First-principles data

| formula | symmetry | case | functional | remark | result | lab value |
|---|---|---|---|---|---|---|
| KRbPb2O3 | R-3m | - | DFT-LDA | - | V/N 22.0 Å³/atom | - |
| xifengite (Fe5Si3) | - | -2% biaxial strain in the (0001) plane | PW91 | - | magnetic moment per atom 0.84 μB/atom | unstrained Fe5Si3 (D8_8 (Mn5Si3 type), P63/mcm): saturation moment per atom 0.606 μB (0 K) |
| rhombohedral PbSiP2 | R3m, No. 160 | at 4 GPa | PBE+D3(BJ) | doubtful: the k-mesh, or the interpolation on it, may be too coarse; without LO-TO splitting | highest-frequency Γ mode without LO–TO splitting 544 cm-1 | - |
| trigonal MgCdZn2S4 | P3m1, No. 156 | -3% uniaxial strain along [0001], other dimensions held | GLLB-SC | - | hole effective mass (harmonic mean over directions) 0.617 m0 | - |
| HfPtZr2Te8 | - | two-dimensional structure | GGA-PBE | - | mean density of states in a window of roughly ±0.2 eV centred on EF 0.322 states/eV per atom | - |
| rhombohedral Co8InO13 | R-3, No. 148 | - | PBE+U | - | V/N 11.0 Å³/atom | - |
| SnTiSe4 | P-3m1 | - | PET-OMat-S (machine-learned potential) | doubtful: it includes the strain energy of another functional's geometry | E_form -0.68 eV per atom | - |
| Cs2NaBiI6 | Fm-3m | +0.75% biaxial strain in the (111) plane | r²SCAN | - | V/N 47.6 Å³/atom | - |
| monoclinic Ru2PtIrSi4 | Pm, No. 6 | - | GGA-PBE | - | calculated energy band gap 0.00 eV | - |
| cubic Cu3Sb2P4 | P-43m, No. 215 | - | r²SCAN+rVV10 | - | calculated energy band gap 0.00 eV | - |
| hexagonal KMgBO3 | P63/mmc, No. 194 | - | DFT-LDA | - | hole effective mass (harmonic mean over directions) 1.201 m0 | - |
| Ca2SnZrO6 | Fm-3m | - | LAK | - | V/N 13.7 Å³/atom | - |
| rutile tin(IV) oxide | - | +1% biaxial strain in the (001) plane | MACE-MPA-0 (machine-learned potential) | without LO-TO splitting | highest-frequency Γ mode without LO–TO splitting 690 cm-1 | unstrained SnO2 (rutile, P42/mnm): highest zone-centre phonon 782 cm⁻¹ (single crystal, B2g, Raman active) |
| SnGe | P63mc | - | GGA-PBEsol | - | V/N 28.5 Å³/atom | - |
| rhombohedral CoV2RuO6 | R3, No. 146 | +2% biaxial strain in the (0001) plane | HSEsol | doubtful | calculated energy band gap 0.00 eV | - |
| monoclinic Pb7GeO8 | Cm, No. 8 | - | HSE06@PBE | - | calculated energy band gap 1.98 eV | - |
| rhombohedral Sc3InAlN5 | R3m, No. 160 | - | PET-OMat-S (machine-learned potential) | - | lowest zone-centre optic mode frequency (negative when imaginary) 94.68 cm-1 | - |
| rock-salt tantalum(IV) carbide | - | - | GGA-PBEsol | - | V/N 11.0 Å³/atom | volume 11.04 Å³/atom (diffraction) |
| AgAuCd2Bi2 | R3m | - | GGA-PBE | - | V/N 26.5 Å³/atom | - |
| monoclinic diantimony pentoxide | P21/c, No. 14 | -0.8% biaxial strain in the (100) plane | GGA-PBEsol | - | strain energy 1.340 meV per atom; mean in-plane stress (negative in compression) -2.358 GPa | - |
| tetragonal magnesium titanium trioxide | P4mm, No. 99 | - | GGA-PBEsol | - | V/N 12.2 Å³/atom | MgTiO3 (R-3): volume 10.25 Å³/atom (diffraction) |
| monoclinic MgZn2O3 | C2/m, No. 12 | - | GGA-PBEsol | doubtful | hole effective mass (harmonic mean over directions) 1.234 m0 | - |
| tetragonal germanium disulphide | I-42d, No. 122 | -1.5% biaxial strain in the (110) plane | GGA-PBEsol | - | lattice strain Δd/d0 of the (110) planes 1.639 % | - |
| In2CTe | R3m | +2% biaxial strain in the (0001) plane, other dimensions held | GGA-PBE | without LO-TO splitting | highest-frequency Γ mode without LO–TO splitting 472 cm-1 | - |